DFT results

[PBE+D3(BJ)] orthorhombic ReMo3S8 in Imm2: cell parameter a = 3.133 Å, lattice parameter b = 24.10 Å, unit cell dimension c = 5.452 Å, ρ = 5.893 g/cm3, avg. NN distance r_NN = 2.392 Å, shortest Mo–neighbor distance in the first coordination shell = 2.397 Å
[DFT-PBE] monoclinic Cu4AgAs3S4 in Pm: cell parameter a = 5.473 Å, lattice parameter b = 3.883 Å, unit cell dimension c = 11.46 Å, ρ = 4.892 g/cm3, avg. NN distance r_NN = 2.286 Å, ∠(a, c) of the conventional cell = 94.80 °
[PBE+D3(BJ)] hexagonal Mo2S3Te in P-6m2: cell parameter a = 3.227 Å, unit cell dimension c = 24.98 Å, ρ = 6.129 g/cm3, avg. NN distance r_NN = 2.484 Å, shortest S–neighbor distance in the first coordination shell = 2.416 Å, maximum distance from S to its first-shell neighbors = 2.419 Å
[DFT-PBE] tetragonal Fe4Pr3Ge4 in I-42m: cell parameter a = 7.435 Å, unit cell dimension c = 7.457 Å
[DFT-PBE] PtNi3Al4 in P4/mmm, +1.6% biaxial strain in the (001) plane: cell parameter a = 2.960 Å, unit cell dimension c = 11.72 Å, ρ = 7.746 g/cm3, avg. NN distance r_NN = 2.538 Å, shortest Pt–neighbor distance in the first coordination shell = 2.660 Å, maximum distance from Pt to its first-shell neighbors = 3.042 Å
[PBE+D3(BJ)] trigonal AlB2As3 in P-3m1, 0.5 GPa: cell parameter a = 3.356 Å, unit cell dimension c = 19.69 Å, ρ = 4.726 g/cm3, avg. NN distance r_NN = 2.079 Å, shortest Al–neighbor distance in the first coordination shell = 2.113 Å, maximum distance from Al to its first-shell neighbors = 2.113 Å
[DFT-PBEsol] rhombohedral CoNiO2 in R-3m, (0001)-plane biaxial strain: +0.75%: cell parameter a = 2.801 Å, unit cell dimension c = 16.62 Å, ρ = 6.600 g/cm3, avg. NN distance r_NN = 1.820 Å, shortest Co–neighbor distance in the first coordination shell = 1.887 Å, maximum distance from Co to its first-shell neighbors = 1.887 Å
[DFT-PBEsol] orthorhombic Al2In5PAs6 in Imm2: cell parameter a = 4.204 Å, lattice parameter b = 4.204 Å, unit cell dimension c = 41.52 Å, ρ = 5.018 g/cm3, avg. NN distance r_NN = 2.558 Å, shortest P–neighbor distance in the first coordination shell = 2.556 Å
[DFT (r2SCAN)] T2-V5B2Si, (001)-plane biaxial strain: +2%: cell parameter a = 5.873 Å, unit cell dimension c = 10.60 Å, ρ = 5.533 g/cm3, avg. NN distance r_NN = 2.203 Å, shortest V–neighbor distance in the first coordination shell = 2.241 Å, maximum distance from V to its first-shell neighbors = 2.649 Å [observed: unstrained V5B2Si (T2, I4/mcm): a = 5.81, c = 10.79 Å (X-ray powder diffraction)]
[DFT-PBE] fluorite CdF2 in Fm-3m, (111)-plane biaxial strain: +1%: cell parameter a = 5.504 Å, ρ = 5.995 g/cm3, avg. NN distance r_NN = 2.352 Å, shortest Cd–neighbor distance in the first coordination shell = 2.352 Å, maximum distance from Cd to its first-shell neighbors = 2.393 Å, lattice strain perpendicular to the (111) planes = -1.352 % [observed: unstrained CdF2 (Fm-3m): a = 5.388 Å, density 6.33 g/cm³ (298 K)]
[DFT-PBE] hexagonal ZnCo in P6/mmm, ferromagnetic (0001) planes stacked antiferromagnetically: cell parameter a = 4.890 Å, unit cell dimension c = 4.219 Å, ρ = 7.088 g/cm3, avg. NN distance r_NN = 2.476 Å
[DFT-PBE] tetragonal Ga3In5N8 in P-4, (001)-plane biaxial strain: -0.5%: cell parameter a = 4.848 Å, unit cell dimension c = 9.718 Å, ρ = 6.509 g/cm3, avg. NN distance r_NN = 2.043 Å, shortest In–neighbor distance in the first coordination shell = 2.162 Å, maximum distance from In to its first-shell neighbors = 2.185 Å
[DFT-PBEsol] orthorhombic Ni2Co3Ru in Pmmm: cell parameter a = 2.479 Å, lattice parameter b = 3.554 Å, unit cell dimension c = 7.461 Å, ρ = 9.985 g/cm3, avg. NN distance r_NN = 2.418 Å
[DFT-PBEsol] BeO in P42/mnm, +1% biaxial strain in the (001) plane: cell parameter a = 4.660 Å, unit cell dimension c = 2.677 Å, ρ = 2.857 g/cm3, avg. NN distance r_NN = 1.622 Å, shortest O–neighbor distance in the first coordination shell = 1.622 Å, maximum distance from O to its first-shell neighbors = 1.683 Å [observed: unstrained BeO (beta, tetragonal, P42/mnm): density 2.69 g/cm³; unstrained BeO (β, P42/mnm): a = 4.75, c = 2.74 Å (high-temperature phase, prepared at 2100 C, X-ray diffraction)]
[PBE+D3(BJ)] orthorhombic SeO2 in Pmc21, (001)-plane biaxial strain: +1%: cell parameter a = 5.205 Å, lattice parameter b = 4.596 Å, unit cell dimension c = 7.462 Å, ρ = 4.129 g/cm3, avg. NN distance r_NN = 1.705 Å, shortest Se–neighbor distance in the first coordination shell = 1.638 Å [observed: unstrained SeO2 (selenolite, tetragonal, P42/mbc): density 4.161 g/cm³ (299 K, X-ray diffraction)]
[DFT-PBE] Ta3W2Cr3N4 in P4mm, at 2 GPa: cell parameter a = 3.020 Å, unit cell dimension c = 14.96 Å, ρ = 13.66 g/cm3, avg. NN distance r_NN = 2.106 Å, shortest N–neighbor distance in the first coordination shell = 1.996 Å, maximum distance from N to its first-shell neighbors = 2.302 Å
[PBE+D3(BJ)] monoclinic Sn3S2Se4 in C2/m: cell parameter a = 13.56 Å, lattice parameter b = 3.782 Å, unit cell dimension c = 8.863 Å, ρ = 5.538 g/cm3, avg. NN distance r_NN = 2.647 Å, ∠(a, c) of the conventional cell = 103.7 °
[DFT-PBEsol] Hf3N4 in Fd-3m: cell parameter a = 9.004 Å, ρ = 10.76 g/cm3, avg. NN distance r_NN = 2.103 Å [observed: Hf3N4 (cubic (c-Hf3N4), I-43d): density 13.06 g/cm³]
[DFT-PBEsol] cubic Zn3CdSe4 in P-43m: cell parameter a = 5.750 Å, ρ = 5.454 g/cm3, avg. NN distance r_NN = 2.473 Å, shortest Cd–neighbor distance in the first coordination shell = 2.604 Å, maximum distance from Cd to its first-shell neighbors = 2.604 Å
[DFT-PBE] monoclinic Nb5O12 in C2, (100)-plane biaxial strain: -0.8%: cell parameter a = 11.57 Å, lattice parameter b = 7.899 Å, unit cell dimension c = 6.566 Å, ρ = 3.814 g/cm3, avg. NN distance r_NN = 1.866 Å, shortest Nb–neighbor distance in the first coordination shell = 1.847 Å
[DFT (LDA)] orthorhombic HfGeO4 in Cmmm: cell parameter a = 6.454 Å, lattice parameter b = 6.576 Å, unit cell dimension c = 3.023 Å, ρ = 8.157 g/cm3, avg. NN distance r_NN = 1.922 Å
[DFT-PBEsol] trigonal Al5InN6 in P3m1, 15 GPa: cell parameter a = 3.102 Å, unit cell dimension c = 15.10 Å, ρ = 4.406 g/cm3, avg. NN distance r_NN = 1.867 Å, shortest N–neighbor distance in the first coordination shell = 1.835 Å, maximum distance from N to its first-shell neighbors = 2.023 Å
[rVV10] monoclinic SnGe3S2Se2 in Pm, (001)-plane biaxial strain: +0.8%: cell parameter a = 4.499 Å, lattice parameter b = 3.952 Å, unit cell dimension c = 11.16 Å, ρ = 4.677 g/cm3, avg. NN distance r_NN = 2.537 Å, shortest Sn–neighbor distance in the first coordination shell = 2.696 Å
[DFT-PBE] cubic InPdLi2 in F-43m, [111] axis strained uniaxially by +2%: cell parameter a = 6.431 Å, ρ = 5.875 g/cm3, avg. NN distance r_NN = 2.765 Å, shortest Pd–neighbor distance in the first coordination shell = 2.761 Å, maximum distance from Pd to its first-shell neighbors = 2.853 Å, mean strain normal to the load axis = -0.484 %
[DFT-PBE] monoclinic Ni3IrGe2Si2 in Pm, (001)-plane biaxial strain: +2%: cell parameter a = 5.453 Å, lattice parameter b = 3.508 Å, unit cell dimension c = 5.798 Å, ρ = 8.528 g/cm3, avg. NN distance r_NN = 2.357 Å, shortest Si–neighbor distance in the first coordination shell = 2.307 Å
[PBE+D3(BJ)] monoclinic Sb4S3Te3 in C2/m, (100)-plane biaxial strain: +1.5%: cell parameter a = 19.84 Å, lattice parameter b = 4.133 Å, unit cell dimension c = 7.009 Å, ρ = 5.601 g/cm3, avg. NN distance r_NN = 2.782 Å, shortest Sb–neighbor distance in the first coordination shell = 2.607 Å
[DFT-PBE] orthorhombic AlNi2As in Pmc21: cell parameter a = 3.594 Å, lattice parameter b = 5.679 Å, unit cell dimension c = 5.318 Å, ρ = 6.709 g/cm3, avg. NN distance r_NN = 2.365 Å, shortest Al–neighbor distance in the first coordination shell = 2.401 Å
[DFT-PBEsol] tetragonal Nb2MnO6 in P42/mnm, [110] axis strained uniaxially by -1.6%: cell parameter a = 4.693 Å, unit cell dimension c = 9.279 Å, ρ = 5.474 g/cm3, avg. NN distance r_NN = 1.986 Å, shortest O–neighbor distance in the first coordination shell = 1.965 Å, maximum distance from O to its first-shell neighbors = 2.131 Å [observed: unstrained Nb2MnO6 (columbite, Pbcn): density 5.316 g/cm³ (X-ray density)]
[DFT-PBEsol] orthorhombic Mo5Nb in Cmmm, (001)-plane biaxial strain: -1%: cell parameter a = 3.118 Å, lattice parameter b = 4.426 Å, unit cell dimension c = 13.47 Å, ρ = 10.23 g/cm3, avg. NN distance r_NN = 2.702 Å, shortest Mo–neighbor distance in the first coordination shell = 2.699 Å
[DFT-PBE] tetragonal PtFeLaGe2 in I-4m2, (001)-plane biaxial strain: +1.5%: cell parameter a = 4.386 Å, unit cell dimension c = 10.09 Å, ρ = 9.156 g/cm3, avg. NN distance r_NN = 2.670 Å, shortest Ge–neighbor distance in the first coordination shell = 2.503 Å, maximum distance from Ge to its first-shell neighbors = 2.633 Å
[DFT-PBEsol] HfMoCN in Pm: cell parameter a = 5.261 Å, lattice parameter b = 5.811 Å, unit cell dimension c = 5.275 Å, ρ = 10.70 g/cm3, avg. NN distance r_NN = 2.082 Å, ∠(a, c) of the conventional cell = 119.8 °
[DFT-PBE] cubic MgCNi3 in Pm-3m: cell parameter a = 3.819 Å, ρ = 6.332 g/cm3, avg. NN distance r_NN = 2.068 Å [observed: a = 3.812 Å (cubic anti-perovskite)]